TiAs in P6<sub>3</sub>/mmc, no. 194; r²SCAN; formation energy per atom: -1.06 eV per atom
TaON in R-3m; HSE06; calculated minimum direct energy gap: 3.50 eV; vs measured: TaON (C2/m): smallest direct gap = 2.59 eV (powder, optical)
LaNi<sub>2</sub>B<sub>2</sub>C in I4/mmm, no. 139; r²SCAN; magnetic moment: 0.00 Bohr magnetons per atom
NaIr<sub>2</sub>P<sub>2</sub> in I4/mmm, no. 139; r²SCAN; formation energy per atom: -0.63 eV per atom
Cd<sub>3</sub>(OH)<sub>6</sub>·2H<sub>2</sub>O in C2/m, no. 12; r2SCAN+rVV10; magnetic moment: 0.00 Bohr magnetons per atom
AcCuSi in P63/mmc; PBEsol; ρ<sub>calc</sub>: 7.85 g/cm3; total density of states (TDOS) at E<sub>F</sub>: 0.43 per eV per atom
CaBe<sub>2</sub>P<sub>2</sub> in P-3m1, no. 164; r2SCAN+rVV10; mean atomic volume: 15.9 Å³ per atom
SrTh<sub>3</sub>Ni<sub>4</sub>(001) surface in Pmmn, no. 59; r2SCAN+rVV10; surface energy σ: 0.40 J/m2